Simulation summary

Crystal	Space group	Case	Method	Remark	Result	observed
ScGa2PO7	Cm	+1.5% uniaxial strain along [010]	DFT (LDA)	-	strain energy 0.729 meV/atom; axial stress under uniaxial loading (tensile positive) 1.637 GPa	-
CaLa3As3S	P-6m2	-	DFT-PBEsol	-	frequency of the lowest Γ-point optical mode (negative values denote imaginary frequencies) -35.76 cm^-1	-
KLiH2O2	Pm	-1% (100) biaxial strain	DFT-PBE	-	lattice parameter a 4.272 angstrom; unit cell dimension b 3.573 angstrom; c-axis lattice parameter 5.481 angstrom; crystallographic density Dx 1.670 g/cm^3; average distance from each atom to its closest neighbor 1.406 angstrom; shortest center-to-vertex distance in the H coordination polyhedron 0.969 angstrom	-
WMo2N3	P63/mmc	at 5 gigapascals	DFT-PBE	-	theoretical band gap Eg 0.0 eV	-
Li3MnB3O7	P-1	-	PBE+U	-	net magnetization 0.0 Bohr magnetons per atom	-
MgPb2TeO6	P4/mmm	P4/mmm order with 33% unlike pairs	DFT-PBE	-	V/N 13 Å3/atom	MgPb2TeO6 (Fm-3m): volume 12.72 Å³/atom (diffraction)
GaAl5Sb6	Cm	-	DFT (LDA)	-	theoretical lowest direct band-gap energy E_dir 0.735 eV	-
rocksalt scandium monosulphide	-	-	DFT (r2SCAN)	-	V/N 18 Å3/atom	volume 17.23 Å³/atom (diffraction)
Fe2InO4	R-3m	-	vdW-DF-C09	-	net magnetization 1.3 Bohr magnetons per atom	-
FeBr2	-	sheet	DFT-PBEsol	-	work function φ 5.1 eV	-
HfTaSe2Te2	Cm	-	r2SCAN+D3(BJ)	-	theoretical band gap Eg 0.0 eV	-
V4Ni4B2Si5	I4/mmm	-	DFT-PBE	-	net magnetization 0.0 Bohr magnetons per atom	-
GeTeSe4	Cmmm	-	DFT-PBEsol	-	longest center-to-vertex distance in the Ge coordination polyhedron 2.617 angstrom	-
W2TiVO8	Pmmm	-3% (001) biaxial strain	DFT-PBE	doubtful	lattice parameter a 2.740 angstrom; unit cell dimension b 6.495 angstrom; c-axis lattice parameter 6.971 angstrom; crystallographic density Dx 7.957 g/cm^3; average distance from each atom to its closest neighbor 1.941 angstrom; shortest center-to-vertex distance in the Ti coordination polyhedron 1.914 angstrom	-
CuPbAlAs2	Pmmm	-	PET-OMat-S (machine-learned potential)	-	V/N 27 Å3/atom	-
MnCoSSe	-	sheet	DFT-PBEsol	doubtful	work function φ 4.5 eV	-
Y3ScO6	R3	-	DFT-PBE	doubtful: it includes the strain energy of another functional's geometry	E_f -3.5 eV atom⁻¹	-
Sn2SSe	Amm2	-	rVV10	-	electron effective mass m* 0.22 m_0	-
CaHf2W2S6	P4/mmm	at 15 GPa	DFT (r2SCAN)	-	N(E) within ~0.4 eV of EF 0.354 states/eV per atom	-
α-lithium metaaluminate	-	uniaxially strained by +2.4% along [1-100]	vdW-DF-C09	without LO-TO splitting	highest phonon wavenumber at q = 0 (without LO–TO splitting) 712 cm^-1	-
Mg2Zn3S4Se	R3m	uniaxial [11-20] strain of +4.5%, laterally clamped	DFT-PBE	-	average distance from each atom to its closest neighbor 2.421 angstrom; shortest center-to-vertex distance in the S coordination polyhedron 2.374 angstrom; longest center-to-vertex distance in the S coordination polyhedron 2.493 angstrom	-
lithium metatantalate (LiTaO3)	Cmcm	-	WC	doubtful: it includes the strain energy of another functional's geometry	E_f -2.7 eV atom⁻¹	LiTaO3 (hexagonal, R3c): formation enthalpy -1419.2 kJ/mol (298 K)
Sc2BN3	P-3m1	-	DFT-PBE	doubtful: so small a gap may close between the k-points	theoretical band gap Eg 0.0 eV	-
Na4NI	P-6m2	-	DFT-PBE	-	frequency of the lowest Γ-point optical mode (negative values denote imaginary frequencies) -149.6 cm^-1	-